Cd3Ag2Zn2P4 in P-3m1 was studied in v2-sregTM, where its N(E) within ~0.4 eV of E_F equals 0.224 states/eV per atom.

Within GAM, SrCaCoMoO6 in I-4 is found to have a N(E) within ~0.4 eV of E_F of 0.316 states/eV per atom, a DOS spin polarization near E_F of -99.41 % and a largest on-site spin moment of 2.637 μB.

Within DFT-HSE06, CrAl12 in Im-3 is found to have a N(E) within ~0.4 eV of E_F of 0.300 states/eV per atom.

Within r²SCAN+rVV10, Sn3In6Te11Se in Cm is found to have a N(E) within ~0.4 eV of E_F of 0.258 states/eV per atom.

Within DFT-PBEsol, HfTa3Nb4 in P4/mmm is found to have a N(E) within ~0.4 eV of E_F of 1.448 states/eV per atom.

Within DFT-r2SCAN, Sc4CSeS2 in Imma (46% unlike-species pairs, Imma ordering) is found to have a N(E) within ~0.4 eV of E_F of 0.322 states/eV per atom and a configurational energy (Cmmm ordering taken as zero) of 61.26 meV/atom.

Sr3Ag2Zn2P4 in P-3m1 ((10-10) in-plane biaxial strain of -1.2%) was studied in TM, where its N(E) within ~0.4 eV of E_F equals 0.087 states/eV per atom.

When unstrained VAu4 (I4/m) is measured, the ordered moment is 1 μB (for V, pulsed-field magnetization). Within DFT-r2SCAN, VAu4 in C2/m (+3% biaxial strain in the (100) plane) (remark: doubtful: the cells may be in different spin or electronic states, so their differences needn't come from the stated change) is found to have a N(E) within ~0.4 eV of E_F of 0.494 states/eV per atom, a largest on-site spin moment of 2.503 μB, a strain energy of 14.22 meV/atom and a mean in-plane normal stress in the tension-positive convention of 3.425 GPa.

Within r²SCAN+rVV10, TaSn2Pt2Se10 in P-3m1 (+1.6% strain applied along the [1-100] axis) is found to have a N(E) within ~0.4 eV of E_F of 0.207 states/eV per atom.

MgNi2Te3 in P6_322 ((0001) in-plane biaxial strain of -0.8%) was studied in DFT-r2SCAN, where its N(E) within ~0.4 eV of E_F equals 0.581 states/eV per atom, its strain energy equals 0.958 meV/atom and its mean in-plane normal stress in the tension-positive convention equals -0.846 GPa.

ordered Hf0.5Ti0.5Fe2 in P-3m1 was studied in DFT-r2SCAN (remark: doubtful), where its N(E) within ~0.4 eV of E_F equals 0.568 states/eV per atom, its DOS spin polarization near E_F equals -7.72 %, its Voigt–Reuss–Hill shear modulus equals 88.92 GPa, its Hill Young's modulus E_H equals 222.4 GPa, its elastic stiffness coefficient c11 equals 282.1 GPa and its elastic stiffness coefficient c12 equals 86.59 GPa.

Within vdW-DF2, Ta2Co2GeSi in Pmc2_1 is found to have a N(E) within ~0.4 eV of E_F of 0.585 states/eV per atom.

Within optB88-vdW, Y2Co6Al3B in P-6m2 (-3% strain applied along the [0001] axis) is found to have a N(E) within ~0.4 eV of E_F of 0.917 states/eV per atom and a largest on-site spin moment of 0.000 μB.

Ga3Al3N4P2 in P3m1 (-4.5% strain applied along the [11-20] axis) was studied in BEEF-vdW, where its N(E) within ~0.4 eV of E_F equals 0.080 states/eV per atom.

Within DFT-r2SCAN, AgCrF5 in Immm (ferromagnetic order) (remark: doubtful: the average over energy may be far from the value at the Fermi level itself, and can even change the other way) is found to have a N(E) within ~0.4 eV of E_F of 0.504 states/eV per atom.

Hf4ZrS9Te in P3m1 ((0001) in-plane biaxial strain of +1%) was studied in HSE06+D3(BJ), where its N(E) within ~0.4 eV of E_F equals 0.147 states/eV per atom.

Within DFT-r2SCAN, ZrMnPt2 in P4/mmm (on the lattice of ZrMnRh2) is found to have a N(E) within ~0.4 eV of E_F of 0.703 states/eV per atom and a largest on-site spin moment of 3.774 μB.

Within SG4, CoPtNi2Si4 in Amm2 (Amm2 order with 60% unlike pairs) is found to have a N(E) within ~0.4 eV of E_F of 0.397 states/eV per atom and a ΔE relative to the I4mm ordered structure (100% unlike pairs) of 0.011 meV/atom.

Within DFT (LDA), AuSnSb in F-43m (remark: doubtful) is found to have a N(E) within ~0.4 eV of E_F of 0.316 states/eV per atom.

Within AM05, CoHgF2 in R-3m (moments at tetrahedral angles) is found to have a N(E) within ~0.4 eV of E_F of 0.678 states/eV per atom, a largest on-site spin moment of 2.441 μB and a ΔE with respect to the parallel-spin start of 111.0 meV per Co atom.

Within DFT-r2SCAN, LiTi2PbO6 in C2/c is found to have a N(E) within ~0.4 eV of E_F of 0.172 states/eV per atom.

Within DFT-PBEsol, B7NSb6 in I-4m2 is found to have a N(E) within ~0.4 eV of E_F of 0.088 states/eV per atom.

Within DFT-PBEsol, NbMoWPt2Si6 in P1 (remark: doubtful: the average over energy may be far from the value at the Fermi level itself, and can even change the other way) is found to have a N(E) within ~0.4 eV of E_F of 0.467 states/eV per atom.

Ta8Nb3 in C2/m ((001) in-plane biaxial strain of -3%) was studied in SOGGA, where its N(E) within ~0.4 eV of E_F equals 1.328 states/eV per atom.

Within DFT-HSE06, Ru4CoIr7 in C2 (-2.4% strain applied along the [010] axis) is found to have a N(E) within ~0.4 eV of E_F of 0.684 states/eV per atom, a strain energy of 17.12 meV/atom and a longitudinal stress in uniaxial tension (+) or compression (−) of -17.57 GPa.

Within DFT-HSE06, NbW3Se5Te3 in P3m1 (+1.5% strain applied along the [0001] axis) is found to have a N(E) within ~0.4 eV of E_F of 0.203 states/eV per atom.

Mo3Al2C in P4_132 was studied in SG4, where its N(E) within ~0.4 eV of E_F equals 0.674 states/eV per atom.

Within r²SCAN+D3(BJ), AgBiSb2Te4 in Pmmm (remark: doubtful) is found to have a N(E) within ~0.4 eV of E_F of 0.459 states/eV per atom.

Fe6B3N2 in R-3m (at 6 GPa) was studied in DFT-PBEsol, where its N(E) within ~0.4 eV of E_F equals 0.849 states/eV per atom, its DOS spin polarization near E_F equals -20.35 % and its largest on-site spin moment equals 1.404 μB.

TaWO5 in C2/c was studied in DFT-HSE06, where its N(E) within ~0.4 eV of E_F equals 0.281 states/eV per atom.

Within DFT (LDA), NbW3Co8 in P-4m2 is found to have a N(E) within ~0.4 eV of E_F of 1.699 states/eV per atom and a largest on-site spin moment of 0.005 μB.

Zr4Ni4Si3Ge in Pm was studied in DFT-HSE06, where its N(E) within ~0.4 eV of E_F equals 0.219 states/eV per atom.